| Compound | Space group | Case | Method | Remark | Result | measured |
|---|---|---|---|---|---|---|
| wurtzite indium mononitride | P63mc, no. 186 | - | GGA-PBE | - | shear modulus (Hill average) 52.41 GPa; Young's modulus (Hill average) 137.4 GPa; elastic constant C11 198.5 GPa; elastic constant C12 93.29 GPa; elastic constant C13 75.78 GPa; elastic constant C33 204.9 GPa | C12 104 GPa (wurtzite, 300 K); InN (P63mc): C11 225 GPa (film, grazing-incidence inelastic x-ray scattering), C13 108 GPa (film, grazing-incidence inelastic x-ray scattering), C33 265 GPa (film, grazing-incidence inelastic x-ray scattering) |
| 1T-hafnium(IV) selenide | P-3m1, no. 164 | - | PBE+D3(BJ) | - | energy of formation -1.34 eV per atom | - |
| Cu1 Mg3 O4 | C2/m, no. 12 | - | MACE-MPA-0 (machine-learned potential) | - | volume 9.7 Å³ per atom | - |
| C2 Mo3 N4 Zr3 | P-3m1, no. 164 | - | PET-MAD-S 1.6 (machine-learned potential) | - | volume 11.7 Å³ per atom | - |
| B2 PdCu | Pm-3m | - | LAK | doubtful | density of states within about 0.2 eV of the Fermi level 0.472 states/eV per atom | - |
| As1 Fe1 Sb1 | Pmn21, no. 31 | biaxially strained by +0.5% in the (001) plane | GGA-PBE | - | lattice constant a 3.062 Å; lattice constant b 5.589 Å; lattice constant c 6.256 Å; density 7.834 g/cm³; mean distance to the nearest neighbour 2.439 Å; shortest distance from Fe to its first shell of neighbours 2.382 Å | - |
| Al1 Ga1 N2 | P3m1, no. 156 | +1.5% [1-100] uniaxial strain | GW (G0W0@PBE) | - | calculated smallest direct gap 3.993 eV | - |
| Ag2CuSn | P3m1 | - | WC | - | mean Fermi velocity 9.663 10⁵ m/s | - |
| Ag3 Ni3 Sn2 | Pmm2, no. 25 | under uniaxial strain of +1.6% in the [001] direction, other dimensions fixed | GGA-PBE | - | mean distance to the nearest neighbour 2.688 Å; shortest distance from Ni to its first shell of neighbours 2.629 Å; longest distance from Ni to its first shell of neighbours 3.319 Å | - |
| barium hexafluorostannate (BaSnF6) | R-3, no. 148 | - | GGA-PBE | - | mean electron mass 0.75 electron masses | - |
| Cs2 Nb1 O6 Ta1 | P4/mmm, no. 123 | - | MACE-MPA-0 (machine-learned potential) | without LO-TO splitting | top optical phonon 664 cm⁻¹ | - |
| ferric niobate (FeNbO4) | F222, no. 22 | - | GGA-PBEsol | - | largest spin moment on one atom 3.671 μB | - |
| In4 O4 S1 Se1 | P-6m2, no. 187 | - | LDA | - | energy of formation -1.38 eV per atom | - |
| PbGe3 | P-4m2 | - | LDA | without LO-TO splitting | top optical phonon 249 cm⁻¹ | - |
| stannic sulfide (SnS2) | I-42d, no. 122 | - | LDA | - | lattice constant a 5.377 Å; lattice constant c 10.44 Å; density 4.023 g/cm³; mean distance to the nearest neighbour 2.401 Å; shortest distance from Sn to its first shell of neighbours 2.401 Å; longest distance from Sn to its first shell of neighbours 2.401 Å | SnS2 (hexagonal, P-3m1): density 4.5 g/cm³ |
| Ge5 Si1 | I-4m2, no. 119 | - | r²SCAN | - | energy of formation 0.01 eV per atom | - |